First-principles data

When Sr3Au2Ga4 in C2/m is calculated with DFT-r2SCAN, the unit cell dimension a is 11.64 angstrom, the b lattice parameter is 4.475 angstrom, the unit-cell parameter c is 8.974 angstrom, the volumetric mass density is 6.890 g/cm^3, the nearest-neighbor distance averaged over all atoms is 2.839 angstrom and the β (conventional cell) is 105.3 deg.
When As$_\text{P}$ in Ca1 P2 Rh2 in I4/mmm (25% As) is calculated with DFT-r2SCAN, the unit cell dimension a is 4.045 angstrom, the unit-cell parameter c is 9.872 angstrom, the mean dopant-site bond length (CN = 5) is 2.465 angstrom and the volume change per atom is 3.643 %.
When Ce2 Mg1 Si2 in P4/mbm is calculated with DFT-PBEsol, the unit cell dimension a is 7.213 angstrom and the unit-cell parameter c is 4.269 angstrom.
When Cr1 Mg6 Mn1 O8 in P4/mmm is calculated with DFT-r2SCAN, the unit cell dimension a is 4.283 angstrom and the unit-cell parameter c is 8.461 angstrom.
We ran DFT-HSE06 on O2 Sn1 Zn1 in P-1 and found that its unit cell dimension a is 3.372 angstrom, its b lattice parameter is 8.343 angstrom and its unit-cell parameter c is 9.267 angstrom.
We ran DFT-PBEsol on a slab cut parallel to the (110) plane of Al1 Dy1 (about 10 Å thick) and found that its unit cell dimension a is 3.557 angstrom, its b lattice parameter is 5.031 angstrom, its nearest-neighbor distance averaged over all atoms is 3.076 angstrom and its height difference Δz between the highest and lowest atoms is 8.117 angstrom.
When Ba4 La1 O5 in I4 is calculated with DFT-r2SCAN, the unit cell dimension a is 8.617 angstrom, the unit-cell parameter c is 5.456 angstrom, the volumetric mass density is 6.298 g/cm^3, the nearest-neighbor distance averaged over all atoms is 2.574 angstrom and the mean bond length at the La site for 5-fold coordination is 2.476 angstrom.
We ran DFT-r2SCAN on Rb$_\text{Ba}$ in Ba1 Cu3 O4 in Cmmm (1 in 4) and found that its unit cell dimension a is 5.478 angstrom, its b lattice parameter is 10.95 angstrom, its unit-cell parameter c is 4.040 angstrom, its mean dopant-site bond length (CN = 8) is 2.959 angstrom and its volume change per atom is 1.414 %.
We ran DFT-HSE06 on La$_\text{Sr}$ in Ge1 O1 Se2 Sr1 in P2$_{1}$2$_{1}$2$_{1}$ (1 in 8) and found that its unit cell dimension a is 4.719 angstrom, its b lattice parameter is 8.372 angstrom, its unit-cell parameter c is 12.69 angstrom, its mean separation between the doped site and its nearest neighbour (NN) is 2.408 angstrom and its volume change per atom is -1.494 %.
When a (100) film of La3Pd (about 7 Å thick) is calculated with DFT-PBEsol, the unit cell dimension a is 6.553 angstrom, the b lattice parameter is 10.18 angstrom, the nearest-neighbor distance averaged over all atoms is 2.860 angstrom and the height difference Δz between the highest and lowest atoms is 6.386 angstrom.
We ran DFT-r2SCAN on Ag2 Hg1 Se2 Sn1 Te2 in C2 and found that its unit cell dimension a is 14.04 angstrom, its b lattice parameter is 6.258 angstrom and its unit-cell parameter c is 6.248 angstrom.
We ran DFT-PBEsol on In$_\text{Fe}$ (next to 4 Fe and 4 Ge) in D03 Fe$_{3}$Ge (8.33% In) and found that its unit cell dimension a is 5.767 angstrom, its mean dopant-site bond length (CN = 8) is 2.626 angstrom and its volume change per atom is 7.373 %.
When Co3 Fe4 Pd1 in I4/mmm is calculated with DFT-PBEsol, the unit cell dimension a is 3.829 angstrom, the unit-cell parameter c is 12.64 angstrom, the volumetric mass density is 9.082 g/cm^3, the nearest-neighbor distance averaged over all atoms is 2.442 angstrom and the separation of the closest pair of atoms is 2.407 angstrom.
When TiPd2In in P63/mmc is calculated with DFT-r2SCAN, the unit cell dimension a is 4.395 angstrom, the unit-cell parameter c is 8.264 angstrom, the volumetric mass density is 9.020 g/cm^3, the nearest-neighbor distance averaged over all atoms is 2.667 angstrom and the separation of the closest pair of atoms is 2.633 angstrom.
We ran DFT-r2SCAN on Mg$_\text{Ti}$ (site 1 of 3) in Pd1 Rh4 Ti5 in P4/mmm (1 in 20) and found that its unit cell dimension a is 2.955 angstrom, its unit-cell parameter c is 17.06 angstrom, its mean dopant-site bond length (CN = 12) is 2.798 angstrom and its volume change per atom is -0.026 %.
We ran r2SCAN+D3(BJ) on LaTe2S in Cmcm and found that its unit cell dimension a is 4.256 angstrom, its b lattice parameter is 25.23 angstrom, its unit-cell parameter c is 4.263 angstrom, its volumetric mass density is 6.184 g/cm^3, its nearest-neighbor distance averaged over all atoms is 2.941 angstrom and its average layer spacing d$_{avg}$ is 12.61 angstrom.
When Zn$_\text{As}$ in ThCr2Si2-type BaRu$_{2}$As$_{2}$ (10% Zn) is calculated with DFT-r2SCAN, the unit cell dimension a is 4.220 angstrom, the unit-cell parameter c is 12.02 angstrom, the mean dopant-site bond length (CN = 4) is 2.495 angstrom and the volume change per atom is -0.474 %.
We ran DFT-r2SCAN on Nb$_\text{Ti}$ in O4 Si1 Ti1 in F-43m (1 in 4) and found that its unit cell dimension a is 7.960 angstrom, its mean dopant-site bond length (CN = 4) is 1.884 angstrom and its volume change per atom is 2.421 %.
When Au1 Ni2 Zn1 in I4/mmm is calculated with DFT-r2SCAN, the unit cell dimension a is 3.834 angstrom, the unit-cell parameter c is 7.001 angstrom, the volumetric mass density is 12.25 g/cm^3, the nearest-neighbor distance averaged over all atoms is 2.596 angstrom and the mean bond length at the Au site for 12-fold coordination is 2.634 angstrom.
We ran HSE06+D3 on As2S2Se in P21/c and found that its unit cell dimension a is 4.775 angstrom, its b lattice parameter is 9.506 angstrom, its unit-cell parameter c is 11.74 angstrom, its volumetric mass density is 3.823 g/cm^3, its nearest-neighbor distance averaged over all atoms is 2.280 angstrom and its β (conventional cell) is 107.3 deg.
In the lab, Cu2 Ge2 U1 (I4/mmm) shows a = 4.063, c = 10.229 Å (polycrystal, X-ray powder diffraction). We ran DFT-PBEsol on Cu2 Ge2 U1 in I4/mmm and found that its unit cell dimension a is 3.972 angstrom, its unit-cell parameter c is 10.28 angstrom, its volumetric mass density is 10.45 g/cm^3, its nearest-neighbor distance averaged over all atoms is 2.531 angstrom and its separation of the closest pair of atoms is 2.397 angstrom.
We ran DFT-r2SCAN on Al$_\text{In}$ in CsCl-type RhIn in Pm-3m (1 in 16) and found that its unit cell dimension a is 3.197 angstrom, its mean dopant-site bond length (CN = 8) is 2.691 angstrom and its volume change per atom is -1.129 %.
We ran DFT-r2SCAN on Hf14 Ir20 Pd1 Sc14 in R3 and found that its unit cell dimension a is 12.02 angstrom and its unit-cell parameter c is 22.40 angstrom.
We ran DFT-HSE06 on Al1 N7 Sc6 in C2/m and found that its unit cell dimension a is 9.900 angstrom, its b lattice parameter is 4.454 angstrom, its unit-cell parameter c is 7.002 angstrom, its volumetric mass density is 4.290 g/cm^3, its nearest-neighbor distance averaged over all atoms is 2.177 angstrom and its β (conventional cell) is 98.15 deg.